Simulation summary

| crystal | space group | system | lab value | theory | remark | result |
|---|---|---|---|---|---|---|
| Zr$_{5}$S$_{2}$Se$_{4}$Te$_{4}$ | P3m1 | - | - | HSE06+D3(BJ) | - | density of states N(E) averaged over approximately E$_{F}$ ± 0.4 eV 0.150 states/eV per atom |
| LaCmBr$_{3}$Cl$_{3}$ | P$\bar{6}$ | -1.5% uniaxial strain along [11-20] | - | r2SCAN50 | - | computed energy gap 7.72 eV |
| CoPdGe$_{2}$Si$_{2}$ | R$\bar{3}$m | - | - | MACE-MPA-0 (machine-learned potential) | - | formation enthalpy -0.19 eV atom⁻¹ |
| BaPbSnO$_{4}$ | Cmc2$_{1}$ | - | - | HSE06 | - | mass per unit volume 7.714 g cm⁻³; average nearest-neighbor distance 2.161 Å; cell parameter a 5.815 Å; b 13.27 Å; unit-cell edge length c 5.883 Å; Pb-site bond length averaged over the 8 nearest neighbours 2.783 Å |
| Mn$_{5}$Ir | Amm2 | - | - | LAK | - | density of states N(E) averaged over approximately E$_{F}$ ± 0.2 eV 1.108 states/eV per atom |
| Co$_{5}$Cu$_{3}$ | R$\bar{3}$m | +2.25% biaxial strain in the (0001) plane, other dimensions held | - | PBEsol | - | density of states N(E) averaged over approximately E$_{F}$ ± 0.2 eV 1.089 states/eV per atom; spin polarization near the Fermi level -70.65 %; largest local magnetic moment (spin contribution) 1.748 μB; E$_{strained}$ − E$_{unstrained}$ 13.94 meV/atom; average in-plane stress (σ$_{xx}$ + σ$_{yy}$)/2 (tensile > 0) 10.34 GPa |
| NbTe3 | Cmcm | - | - | rVV10 | - | volume per atom 27.9 Å3/atom |
| YIn$_{2}$AlN$_{4}$ | I4/mmm | - | - | MACE-MPA-0 (machine-learned potential) | without LO-TO splitting | highest optical phonon frequency at Γ 510 cm-1 |
| Co$_{2}$B | I4/mcm | - | - | SevenNet-l3i5 (machine-learned potential) | - | formation enthalpy -0.28 eV atom⁻¹ |
| ilmenite-type LiNbO$_{3}$ | - | +2.25% uniaxial strain along [1-100] | unstrained LiNbO3 (R3c): smallest direct gap = 3.8 eV (single crystal, optical absorption) | HSE06 | - | computed direct band gap 5.525 eV; E$_{strained}$ − E$_{unstrained}$ 2.397 meV/atom; uniaxial stress σ (positive in tension) 3.280 GPa |
| C$_{22}$H$_{14}$N$_{2}$ | P2$_{1}$/c | at 4.5 GPa | - | rVV10 | without LO-TO splitting | highest optical phonon frequency at Γ 3424 cm-1 |
| orthorhombic WP | - | +5.4% shear strain between [001] and [100] | unstrained WP (Pnma): band gap = 0 eV (a metal, no gap) | vdW-DF-cx | - | computed energy gap 0.00 eV |
| Ir$_{3}$Rh$_{2}$ | I4/mmm | - | - | r2SCAN | - | cell parameter a 2.709 Å; unit-cell edge length c 19.20 Å; mass per unit volume 18.45 g cm⁻³; average nearest-neighbor distance 2.700 Å |
| Fe$_{2}$Pd$_{3}$Ni$_{3}$ | Pmmm | -1% biaxial strain in the (001) plane | - | MACE-MPA-0 (machine-learned potential) | - | volume per atom 13.0 Å3/atom |
| GdY$_{2}$Ag$_{3}$In$_{3}$ | Amm2 | -0.5% biaxial strain in the (001) plane | - | PBEsol | - | cell parameter a 3.988 Å; b 13.20 Å; unit-cell edge length c 7.685 Å; mass per unit volume 8.236 g cm⁻³; average nearest-neighbor distance 2.903 Å; minimum distance from In to its nearest neighbors 2.811 Å |
| UPSe | P4/nmm | +1.6% uniaxial strain along [001] | - | PBEsol | - | mean ε$_{trans}$ -0.445 % |
| K2NiCoH6 | P-3m1 | - | - | MACE-MPA-0 (machine-learned potential) | without LO-TO splitting | highest optical phonon frequency at Γ 1469 cm-1 |
| Pt$_{5}$Cu$_{7}$ | Cm | +3% biaxial strain in the (001) plane | - | r2SCAN | - | cell parameter a 11.63 Å; b 3.873 Å; unit-cell edge length c 8.135 Å; mass per unit volume 14.68 g cm⁻³; average nearest-neighbor distance 2.555 Å; minimum distance from Pt to its nearest neighbors 2.539 Å |
| TiGeO$_{4}$ | I$\bar{4}$m2 | - | - | PBEsol | - | volume per atom 11.1 Å3/atom |
| SrHfO3 | P4mm | - | - | SevenNet-0 (machine-learned potential) | doubtful | volume per atom 14.2 Å3/atom |
| As$_{9}$Se$_{4}$S$_{2}$ | P$\bar{1}$ | - | - | PET-OMAD-S (machine-learned potential) | - | formation enthalpy -0.05 eV atom⁻¹ |
| C$_{2}$F$_{6}$Br$_{5}$SeTa | Cmc2$_{1}$ | - | - | MS1 | doubtful: it includes the strain energy of another functional's geometry | formation enthalpy -1.13 eV atom⁻¹ |
| Sc$_{6}$TaO$_{12}$ | R$\bar{3}$ | - | - | MACE-MPA-0 (machine-learned potential) | - | volume per atom 11.8 Å3/atom |
| Co2PdSi2 | P4/mbm | +1.2% biaxial strain in the (100) plane | - | r2SCAN | - | volume per atom 11.7 Å3/atom |
| Ti$_{2}$Co$_{6}$B | Fm$\bar{3}$m | - | - | PBEsol | - | density of states N(E) averaged over approximately E$_{F}$ ± 0.2 eV 0.838 states/eV per atom; spin polarization near the Fermi level 10.72 %; largest local magnetic moment (spin contribution) 0.204 μB |
| Sr$_{2}$Bi$_{2}$S$_{7}$ | Imma | at 8 GPa | - | PBEsol | - | volume per atom 22.8 Å3/atom |
| NbW$_{4}$Mo$_{2}$ | Cm | - | - | r2SCAN | - | minimum distance from W to its nearest neighbors 2.712 Å; first-shell W bond distance (max.) 3.237 Å |
| FeSi5 | I4/mcm | - | - | r2SCAN | - | mass per unit volume 4.204 g cm⁻³; average nearest-neighbor distance 2.360 Å; cell parameter a 5.816 Å; unit-cell edge length c 9.170 Å; mean first-shell distance ⟨R⟩ for the Si site 2.540 Å |
| FeCoPd$_{4}$Ni$_{10}$ | C2/m | +1% uniaxial strain along [010], other dimensions held | - | r2SCAN | - | net magnetic moment μ 0.83 Bohr magnetons per atom |
| Sr2FeTaO6 | P4/mmm | +1% biaxial strain in the (001) plane | - | rev-vdW-DF2+U | - | net magnetic moment μ 0.50 Bohr magnetons per atom |
| PbCdSnS$_{3}$ | P3m1 | - | - | PET-OMAD-S (machine-learned potential) | - | lowest optical-branch frequency at the BZ center (negative for an imaginary mode) 53.08 cm-1 |
| cotunnite HfO$_{2}$ | - | +1% uniaxial strain along [010] | unstrained HfO2 (phase not stated): refractive index = 1.95 (infrared) | r2SCAN | - | strong-absorption onset (α = 10 μm⁻¹) 5.667 eV; optical reflectance for 589 nm light 15.79 %; refractive index n (λ = 589 nm) 2.319; absorption index k at 589 nm 0.000; refractive index n (λ = 193 nm) 3.282; absorption index k at 193 nm 0.580 |